| Formula | Space group | System | observed | Functional | Remark | Highest zone-center phonon frequency [cm⁻¹] |
|---|---|---|---|---|---|---|
| LaAuO3 | #40 | - | - | GGA-PBEsol | without LO-TO splitting | 646 |
| ZrFeH | Pmma | - | - | rVV10 | without LO-TO splitting | 1352 |
| PtCuO2 | R-3m | - | - | SevenNet-0 (machine-learned potential) | without LO-TO splitting | 754 |
| Gd6CoTe2 | #189 | - | - | MACE-MPA-0 (machine-learned potential) | without LO-TO splitting | 138 |
| HfMoFe | Imma | - | - | SevenNet-0 (machine-learned potential) | without LO-TO splitting | 264 |
| MgY2SiN4 | #121 | - | - | GGA-PBEsol | without LO-TO splitting | 734 |
| CO2 | #60 | at 8 GPa | CO2 (alpha-CO2 (cubic), Pa-3): highest zone-centre phonon 2344 cm⁻¹ (film, 65 K, infrared transmission spectroscopy) | r2SCAN+D3(BJ) | without LO-TO splitting | 2439 |
| PbHg2ZnSe4 | #6 | - | - | SevenNet-l3i5 (machine-learned potential) | without LO-TO splitting | 182 |
| In2CS | P-4m2 | - | - | GGA-PBEsol | without LO-TO splitting | 565 |
| Co4In3Sn3 | #13 | - | - | PET-OMat-S (machine-learned potential) | without LO-TO splitting | 232 |
| Pb5SO8 | #14 | +1% biaxial strain in the (001) plane | - | GGA-PBEsol | without LO-TO splitting | 1058 |
| VAu2 | #191 | - | - | GGA-PBEsol | not the ground state; doubtful; without LO-TO splitting | 186 |
| Zr2NbFe2 | #71 | - | - | r2SCAN meta-GGA | without LO-TO splitting | 232 |
| CaLaRu4Ge4 | P4/mmm | - | - | PET-OMat-S (machine-learned potential) | without LO-TO splitting | 276 |
| Cs2UO4 | #139 | +2.25% biaxial strain in the (001) plane | - | r2SCAN meta-GGA | without LO-TO splitting | 692 |
| Al5CoPd3Pt | #25 | - | - | MACE-MPA-0 (machine-learned potential) | without LO-TO splitting | 332 |